crystal & space group & case & functional & remark & theoretical energy gap [eV] & experimental value \\
\hline
VF2 & P42/mnm & +1% biaxial strain in the (001) plane & r2SCAN0 & - & 4.25 & - \\
wurtzite InN & P63mc & - & rSCAN & doubtful: so small a gap may close between the k-points & 0.09 & band gap 0.7 eV (photoluminescence) \\
Si & No. 63 & - & rev-vdW-DF2 & - & 0.00 & Si (phase not stated): band gap 1.12 eV (298 K, indirect, bulk) \\
AlBBaF2O3 & No. 190 & -0.75% [0001] uniaxial strain & HSE06@PBE & - & 8.35 & unstrained AlBBaF2O3 (P-62c): optical gap 7.52 eV (UV absorption edge) \\
BaCaO6Sn2 & No. 123 & -2.4% equibiaxial strain in (001), other strain components zero & DFT (LDA) & - & 2.23 & - \\
NbO6Sr2Zr & No. 123 & at 10 gigapascals & AM05 & - & 0.00 & - \\
BiS3Sb & - & 2D slab, uniaxial strain εyy = +0.75%, y in-plane and ⊥ shortest lattice vector & DFT (LDA) & - & 0.71 & - \\
CaCrMoO6 & P312 & - & LAK & - & 0.00 & - \\
IPZn2 & - & 2D slab & PBE0@PBE & - & 2.83 & - \\
ordered Hf0.5Zr0.5O2 & No. 115 & +0.8% equibiaxial strain in (001) & DFT-PBEsol & - & 4.05 & - \\
ilmenite-type MgO3Sn & - & - & GW (G0W0 from PBEsol) & - & 4.58 & MgO3Sn (phase not stated): optical gap 3.38 eV (film, direct allowed, spray-deposited from 1:1 Mg:Sn solution, annealed at 500 C, Tauc plot) \\
P2Te3Ti3 & No. 189 & constrained to the Ti3P2Se3 lattice & DFT-PBE & - & 0.00 & - \\
Be3HgO4 & Amm2 & - & HSEsol & - & 2.54 & - \\
wurtzite-derived orthorhombic N2SnZn & No. 33 & - & DFT-r2SCAN & - & 0.55 & - \\
ordered Sn1.5Ge2.5C & No. 44 & -1.5% equibiaxial strain in (001) & revPBE+D3(BJ) & - & 0.00 & - \\
Ba2O4Ti & No. 139 & - & DFT-PBEsol & - & 1.77 & - \\
MgPbS2 & P4/mmm & - & DFT-HSE06 & doubtful: the gap is so narrow that the bands may be crossed or inverted & 0.09 & - \\
AlGdO3 & No. 156 & - & r2SCANh & - & 3.95 & AlGdO3 (Pnma): optical gap 7.08 eV (host exciton energy) \\
K2TaNbO6 & Fm-3m & - & HSE06@PBE & - & 3.60 & KTa0.5Nb0.5O3 (alloy): band gap 3.6 eV \\
SZn & No. 136 & - & HSE06@PBE & - & 3.52 & SZn (sphalerite, F-43m): band gap 3.6 eV (at Γ) \\
hexagonal MoP & - & [1-100]–[11-20] shear strain: +2.25% & PW91 & - & 0.00 & unstrained MoP (P-6m2): band gap 0 eV (a metal, no gap) \\
WO3 & Pm-3m & -0.5% biaxial strain in the (001) plane & GW (G0W0 from PBE) & - & 1.09 & unstrained WO3 (monoclinic, P21/c): band gap 2.8 eV \\
wurtzite CdTe & - & - & DFT-HSE06 & - & 1.64 & CdTe (P63mc): band gap 1.47 eV (film, UV-Vis absorption) \\
AlGa2InP4 & No. 8 & -2% equibiaxial strain in (010) & DFT-PBEsol & - & 1.18 & - \\